| Compound | Symmetry | Case | expt. | Theory | Remark | Result |
|---|---|---|---|---|---|---|
| Be12Nb | I4/mmm | neutral Nb vacancy, 52-atom cell | - | r²SCAN | - | average nearest-neighbor outward relaxation at the defect site 0.004 Å; maximum host-atom displacement Δr$_{max}$ 0.045 Å |
| Sc$_4$BiS$_2$ | P2$_1$/m | Sn incorporated on the Bi sublattice (Sn$_\text{Bi}$), sublattice concentration 1/4 | - | r²SCAN | - | substitution energy E$_{sub}$ 0.0 eV |
| Pd$_2$Cu$_3$Ga$_8$ (010) surface | Cmmm | 12.3 Å thick film | - | r2SCAN+SOC | - | work function Φ 4.4 eV |
| BaNCOI | Pnma | - | a = 8.545, b = 4.746, c = 11.601 Å (298 K, diffraction, on the paper's own axes) | HSE | - | lattice parameter a 8.664 Å; b 4.658 Å; unit-cell edge length c 11.96 Å; volumetric mass density 4.215 g/cc; mean nearest-neighbour distance 1.997 Å; minimum distance between any two atoms 1.181 Å |
| Ti4Nb4Zn | I4/mmm | - | - | DFT-LDA | - | theoretical bandgap energy 0.0 eV |
| Pb$_3$Sn$_2$S$_3$Se$_2$ | I4mm | - | - | HSE | - | theoretical bandgap energy 0.4 eV |
| Ta4W5 | I4/mmm | - | - | GGA-PBEsol | - | cell volume per atom 16 Å3/atom |
| ZnAs2 | P21/c | (001) surface, 3.9 Å film | bulk ZnAs2 (P21/c): band gap 0.9 eV (298 K) | optB88-vdW | - | theoretical bandgap energy 0.7 eV |
| ZrAu3 | Pmmn | (100) surface, 12.0 Å film | - | r²SCAN | - | electronic DOS in a window of about ±0.2 eV centered on the Fermi energy 0.583 states/eV per atom |
| ScNi2Au | P4/mmm | neutral Au-on-Ni antisite, 32-atom cell, from the pure elements | - | PET-OMat-S (machine-learned potential) | - | defect formation enthalpy ΔH$_f$ 0.2 eV |
| cubic SrTiO$_3$ | Pm$\bar{3}$m | Ni incorporated on the Ti sublattice (Ni$_\text{Ti}$), doped with 25% nickel | - | HSE | - | lattice parameter a 3.852 Å; average of the 6 shortest interatomic distances from the doping site 1.884 Å; relative change in volume per atom -3.271 % |
| Li$_4$CaSb$_2$ | R$\bar{3}$m | - | - | GGA-PBEsol | - | C$_{13}$ 11.10 GPa; C$_{33}$ 65.24 GPa; C$_{44}$ 21.70 GPa; Poisson's ratio (Voigt–Reuss–Hill average) 0.173; longitudinal sound velocity v$_l$ (polycrystalline) 4.509 km s⁻¹; polycrystalline shear wave velocity 2.835 km s⁻¹ |
| MgIn$_4$GaO$_8$ | R3m | - | - | r²SCAN | - | electronic DOS in a window of about ±0.4 eV centered on the Fermi energy 0.088 states/eV per atom; ΔE$_{mix}$ vs. F$\bar{4}$3m MgGa$_5$O$_8$ and F$\bar{4}$3m MgIn$_5$O$_8$ 14.85 meV per atom |
| PdCuSn$_2$ | P$\bar{3}$m1 | - | - | HSE | - | electronic DOS in a window of about ±0.2 eV centered on the Fermi energy 0.269 states/eV per atom; mean Fermi speed 12.52 10⁵ m/s |
| Pd$_8$In | I4/mmm | - | - | r²SCAN | - | electronic DOS in a window of about ±0.4 eV centered on the Fermi energy 1.056 states/eV per atom; Voigt–Reuss–Hill shear modulus 47.55 GPa; E$_{Hill}$ 130.8 GPa; C$_{11}$ 259.2 GPa; C$_{12}$ 108.4 GPa; C$_{13}$ 158.5 GPa |
| khatyrkite (Al$_2$Cu) | - | neutral Cu vacancy (V$_\text{Cu}$), 24-atom supercell | - | r²SCAN | - | electronic DOS in a window of about ±0.4 eV centered on the Fermi energy 0.342 states/eV per atom |
| Ga3PAs2 | C2 | (100) surface, 5.9 Å film | - | DFT-LDA | - | E$_{vac}$ − E$_{VBM}$ 5.3 eV |
| Cs$_2$TcBr$_6$ (110) surface | Fm$\bar{3}$m | 11.1 Å thick film | - | HSE | - | electronic DOS in a window of about ±0.2 eV centered on the Fermi energy 0.592 states/eV per atom |
| MgSb2F8 | C2/m | - | - | HSE06+D3 | - | cell volume per atom 14 Å3/atom |
| In2Ga3N5 | Imm2 | neutral Ga vacancy (site 2 of 2), 30-atom cell | - | HSE | - | average nearest-neighbor outward relaxation at the defect site 0.272 Å; maximum host-atom displacement Δr$_{max}$ 0.352 Å |
| Fe$_5$CoNi$_4$ (110) surface | P4/mmm | 7.0 Å thick film | - | r²SCAN | - | work function Φ 4.5 eV |
| V6GeSb | Pm-3 | neutral N interstitial, 32-atom cell, from the pure elements | - | GGA-PBEsol | - | defect formation enthalpy ΔH$_f$ -0.3 eV |
| Ba$_2$V$_2$O$_7$ (110) surface | C2/m | 6.2 Å thick film | bulk Ba2V2O7 (P-1): band gap 3.09 eV (powder, UV-visible absorption edge) | r2SCAN+rVV10 | - | theoretical lowest direct band-gap energy E$_{dir}$ 3.674 eV |
| Hg$_3$Zn$_3$Se$_2$Te$_4$ | Cm | neutral Hg vacancy (V$_\text{Hg}$) (site 2 of 3), 36-atom simulation cell, with respect to the elemental phases | - | HSE | doubtful: it includes the strain energy of another functional's geometry | defect formation enthalpy ΔH$_f$ 1.7 eV |